Mg2Zn2SiGeO8 in Cm (at 12 GPa) was studied in DFT (PBEsol), where its atomic volume equals 10.0 Å³ per atom.
TiNiCu$_4$Al$_2$ in Pmmm was studied in r2SCAN meta-GGA, where its atomic volume equals 12.7 Å³ per atom.
Within r2SCAN+rVV10, MnPd$_3$ in P6$_3$/mmc is found to have a net spin moment of 1.26 μB per atom.
Hf3Zr2N5 in C2/m was studied in r2SCAN meta-GGA, where its theoretical bandgap equals 0.00 eV.
HfV3CN2 in Imm2 (on the lattice of HfNb3CN2) was studied in DFT (PBEsol), where its mean density of states in a window of roughly ±0.2 eV centred on E$_F$ equals 0.725 states/eV per atom.
Within WC, Co3Ga in Pm-3m (+2% biaxial strain in the (001) plane, other dimensions held) is found to have a mean density of states in a window of roughly ±0.2 eV centred on E$_F$ of 1.652 states/eV per atom, an average electron speed at the Fermi level of 1.422 10⁵ m/s, a spin polarization around the Fermi energy of -86.70 %, a largest on-site spin moment of 1.407 Bohr magnetons, a MAE (positive for easy axis) of 0.000 meV atom⁻¹ and a magneto-crystalline anisotropy energy (MAE) per volume (positive values favour an easy axis) of -0.006 MJ/m³.
Within DFT (PBEsol), Ca2PtNi3P4 in P-4m2 is found to have a mean density of states in a window of roughly ±0.2 eV centred on E$_F$ of 0.525 states/eV per atom.
FeCoPd$_4$Ni$_5$ in Cm (ε$_{biax}$ = -3% in the (001) plane) was studied in SevenNet-0 (machine-learned potential), where its strain energy equals 13.77 meV atom⁻¹ and its average in-plane stress (tensile positive) equals -6.000 GPa.
Within BEEF-vdW, Sc$_2$In$_2$P$_3$F$_3$ in C2 (remark: doubtful: it includes the strain energy of another functional's geometry) is found to have an E$_{form}$ of -1.73 eV/atom.
Bi$_2$S$_3$ in P31c was studied in r2SCAN meta-GGA, where its atomic volume equals 26.8 Å³ per atom. In the lab, Bi2S3 (Pnma) shows a volume of 25.35 Å³/atom (diffraction).
Within DFT (PBEsol), MnNiCd$_6$ in I4/mmm (at 12 GPa) is found to have an atomic volume of 16.0 Å³ per atom.
NbNiGe in Pnma (ε$_{biax}$ = -2% in the (001) plane) was studied in r2SCAN meta-GGA, where its longest Nb bond length in the first coordination shell equals 3.569 Å and its strain component in the direction normal to (001) equals 2.009 %.
Within DFT (PBEsol), HfGeSi2O8 in I-4m2 is found to have an atomic volume of 10.1 Å³ per atom.
Pu2O3 in P-3m1 (+3.6% uniaxial strain along [11-20], other dimensions held) was studied in HSE06 hybrid DFT (remark: doubtful), where its theoretical bandgap equals 1.82 eV.
Within DFT (PBEsol), LiNO₃ in R-3c, #167 (+1.5% uniaxial deformation along [1-100], cell otherwise fixed) is found to have a strain energy of 0.290 meV atom⁻¹ and a uniaxial stress (+ tensile, − compressive) of 1.456 GPa.
Within HSE06 hybrid DFT, AgYTe$_2$ in I$\bar{4}$2d is found to have an E$_{form}$ of -0.95 eV/atom.
Cd$_2$Zn$_3$Ga$_3$ in R32 was studied in HSE06 hybrid DFT, where its theoretical bandgap equals 0.00 eV.
Within r2SCAN meta-GGA, Lu$_2$Si$_2$S$_7$ in C2/m is found to have a θ$_D$^el of 317.2 K.
Within N12, Ru$_4$Co$_2$PtNi in Amm2 is found to have a net spin moment of 0.39 μB per atom.
Within HISS, Y$_2$GeC in P6$_3$/mmc is found to have a wavenumber of the lowest-lying optical phonon at the Brillouin zone centre (negative if imaginary) of 58.10 cm^-1.
Within SevenNet-0 (machine-learned potential), ordered ZnSe$_{0.2}$Te$_{0.8}$ in I$\bar{4}$ is found to have a wavenumber of the lowest-lying optical phonon at the Brillouin zone centre (negative if imaginary) of 52.30 cm^-1.
TiTa$_2$Mo in F$\bar{4}$3m was studied in WC, where its mean density of states in a window of roughly ±0.2 eV centred on E$_F$ equals 1.516 states/eV per atom and its average electron speed at the Fermi level equals 4.517 10⁵ m/s.
Within WC+SOC, CaHfN$_2$ in Imma (chemically ordered, P$\bar{1}$) is found to have a mean density of states in a window of roughly ±0.4 eV centred on E$_F$ of 0.116 states/eV per atom.
USb$_2$ in P4/nmm was studied in DFT-LDA (remark: not the ground state; doubtful: it includes the strain energy of another functional's geometry), where its ΔE relative to Pnma equals -47.88 meV atom⁻¹.